Calculated properties

Compound; Space group; System; Functional; Result; observed
B1 RbBr; -; -; GW (G0W0 from PBE); calculated band gap Eg 6.93 eV; band gap = 7.7 eV (single crystal)
rhombohedral KNbO3; R3m, rhombohedral; P = 4 GPa; optB88-vdW; average volume per atom 12.9 A^3/atom; KNbO3 (P4mm) at ambient pressure: volume = 12.98 Å³/atom (diffraction)
defect chalcopyrite CdGa2Se4; I-4; on the lattice of CdAl2Se4; PBEsol; CBM effective mass 0.13 m_e; unstrained CdGa2Se4 (I-4): electron mass = 0.14 m_e (single crystal, 13 K, analysis of measured exciton spectra)
hexagonal diamond Si; P63/mmc; -; spline MEAM (force field); average volume per atom 20.1 A^3/atom; Si (Fd-3m): volume = 20.02 Å³/atom (298 K, diffraction)
BaMg2As2; P-3m1; on the lattice of BaMg2Sb2; PBEsol; calculated min. direct gap 0.745 eV; -
BN; F-43m; +1.2% uniaxial strain along [001]; r²SCAN; average volume per atom 5.9 A^3/atom; unstrained BN (F-43m): volume = 5.91 Å³/atom (diffraction)
La2Te2S; P-3m1; -; PBEsol; formation energy -1.56 eV per atom; -
GaInN2; R-3m; -; PBEsol; "mass density 8.030 g cm⁻³; mean nearest-neighbor separation 2.202 angstrom; lattice parameter along the a axis 3.139 angstrom; length of lattice vector c 30.91 angstrom; mean In-site bond distance (CN = 6) 2.286 angstrom"; -